DFT results

| Crystal | Symmetry | System | Method | Remark | Result | measured |
|---|---|---|---|---|---|---|
| monoclinic Pb₄SnS₄Se | No. 8 | neutral S vacancy (VS) (site 1 of 4), supercell of 30 atoms | HSE06 | - | calculated maximum gap around the Fermi energy 0.698 eV; calculated occupied-unoccupied gap 0.698 eV | - |
| (101̄0)-oriented hexagonal Au₅Al surface | No. 189 | slab thickness = 4.3 Å | r²SCAN | doubtful: the k-mesh, or the interpolation on it, may be too coarse | workfunction 4.94 eV | - |
| Ni3Cu | I4/mmm | neutral Ni vacancy (site 2 of 3), 32-atom cell | r²SCAN | - | density of states N(E) averaged over approximately EF ± 0.4 eV 1.056 states/eV per atom; degree of spin polarisation around EF -67.98 %; net magnetic moment of the simulation cell (spin only) 13.89 μB; largest local spin magnetic moment μ_spin 0.748 μB | - |
| VZn3Pt5 | Imm2 | - | PBEsol | - | V/N 14.3 Å³ per atom | - |
| (100)-oriented tetragonal Fe₄RhPd₄ surface | No. 139 | slab thickness = 7.9 Å | HSE06 | doubtful: it includes the strain energy of another functional's geometry | E_surf 1.90 J/m^2 | - |
| MoSi2-type Ti2Pd | I4/mmm | Lu substituting for Ti, 1 in 18 | r²SCAN | - | a 3.121 Å; cell length c 10.01 Å; mean dopant-site bond length (CN = 14) 3.007 Å; ΔV/V (per-atom volumes) 2.037 % | - |
| monoclinic FrK₂AgAu₂Bi₂ | No. 12 | - | HSE06 | - | formation energy -0.40 eV atom⁻¹ | - |
| Hg3Zn5S4Se4 | Pm | neutral Se vacancy (site 2 of 4), 32-atom cell | r²SCAN | - | average outward displacement of the defect's nearest neighbors -0.213 Å; max. displacement of host atoms 1.052 Å | - |
| hexagonal VMoSi | No. 189 | - | MACE-MPA-0 (machine-learned potential) | - | modulus of rigidity (Hill average) 77.03 GPa; aggregate Young's modulus Y (VRH) 204.0 GPa; elastic tensor component C11 323.9 GPa; elastic tensor component C12 175.3 GPa; elastic tensor component C13 117.0 GPa; elastic tensor component C33 287.4 GPa | - |
| HfZrSbAs | P-3m1 | P substituting for As (next to 6 Zr), 1 in 8 | r²SCAN | - | density of states N(E) averaged over approximately EF ± 0.4 eV 0.292 states/eV per atom | - |
| trigonal Mg₂SeI₂ | No. 164 | nanosheet, 2-layer stack | HISS+SOC | - | valence band maximum below the vacuum level 6.70 eV | - |
| Sc4PdGa3 | P4/mmm | (110) surface, 11.7 Å film | HSE12 | doubtful: the k-mesh, or the interpolation on it, may be too coarse | workfunction 3.92 eV | - |
| triclinic Na₄MgSiGeSe₆ | No. 1 | - | r²SCAN | - | conduction-band effective mass 0.78 m0 | - |
| hexagonal PtNi₆Ge | No. 187 | neutral N interstitial (Nᵢ), supercell of 24 atoms | optPBE-vdW | - | density of states N(E) averaged over approximately EF ± 0.4 eV 1.328 states/eV per atom; net magnetic moment of the simulation cell (spin only) 0.001 μB; largest local spin magnetic moment μ_spin 0.000 μB | - |
| tetragonal YAu₄Sn | No. 123 | - | r²SCAN | - | density of states N(E) averaged over approximately EF ± 0.4 eV 0.335 states/eV per atom | - |
| (001)-oriented α-gadolinium sesquisulfide surface | - | slab thickness = 22.6 Å | PBEsol | - | valence band maximum below the vacuum level 4.31 eV | - |
| monoclinic In₂Ga₂S₅Se | No. 5 | neutral S vacancy (VS) (site 1 of 3), supercell of 30 atoms | r²SCAN | - | average outward displacement of the defect's nearest neighbors -0.209 Å; max. displacement of host atoms 0.900 Å | - |
| (110)-oriented tetragonal Ti₃Ir₂Pt surface | No. 123 | slab thickness = 8.1 Å | SevenNet-l3i5 (machine-learned potential) | - | E_surf 1.49 J/m^2 | - |
| orthorhombic Sr₅Pb₃F | No. 69 | neutral Pb vacancy (VPb) (9-fold site), 36 atoms per supercell, pure elements as reference | r2SCAN+SOC | doubtful: it includes the strain energy of another functional's geometry | formation enthalpy 1.51 eV | - |
| WMo3 | P4/mmm | - | r²SCAN | - | density of states N(E) averaged over approximately EF ± 0.4 eV 0.568 states/eV per atom | - |
| tetragonal MgHgTe₂ | No. 122 | - | r2SCAN+D3(BJ) | - | V/N 34.0 Å³ per atom | - |
| rhombohedral Mn₂Fe₂Co | No. 166 | - | MACE-MPA-0 (machine-learned potential) | without LO-TO splitting | ω_max(Γ) 242 cm-1 | - |
| hexagonal KZnP | No. 194 | - | HSE06 | - | a 4.092 Å; cell length c 10.24 Å; crystallographic density Dx 3.031 g/cm^3; average nearest-neighbor distance 2.736 Å; min. internuclear distance 2.362 Å | a = 4.09, c = 10.14 Å (diffraction) |
| monoclinic ZrTeSe₄ | No. 12 | nanosheet, 2-layer stack | HSE06+D3 | - | cleavage energy Ecl 0.24 J/m^2 | - |
| YMn4Si2 | Cmmm | (100) surface, 9.6 Å film | r²SCAN | - | workfunction 4.52 eV | - |
| tetragonal MgLa₂Ni₃Sb₄ | No. 115 | neutral antisite Mg on the Sb sublattice (MgSb) (site 3 of 3), 30 atoms per supercell, pure elements as reference | r2SCAN+rVV10 | - | formation enthalpy 2.38 eV | - |
| (110)-oriented tetragonal TiTa₂Ru₄Al surface | No. 123 | slab thickness = 8.7 Å | HSEsol | - | density of states N(E) averaged over approximately EF ± 0.2 eV 0.321 states/eV per atom | - |
| monoclinic Mo₂STe₂Se | No. 6 | - | r2SCAN+rVV10 | - | mean interatomic distance between tellurium and its 3 nearest neighbouring atoms 2.846 Å; mean interatomic distance between selenium and its 3 nearest neighbouring atoms 2.502 Å | - |
| V10Ge7 | P-31m | - | HSEsol | - | density of states N(E) averaged over approximately EF ± 0.4 eV 0.490 states/eV per atom | - |
| (110)-oriented orthorhombic Ca₂Pd₃ surface | No. 64 | slab thickness = 4.7 Å | MS-PBEl | doubtful: it includes the strain energy of another functional's geometry | E_surf 1.13 J/m^2 | - |
| Pb4SnTe5 | I4/mmm | - | LDA | - | reciprocal of the direction-averaged inverse hole effective mass 0.115 m0 | - |
| tetragonal SrCaNb₂O₆ | No. 121 | Ca-site Bi (BiCa), substituted fraction x = 1/4 | PBEsol | - | substitutional energy 5.56 eV | - |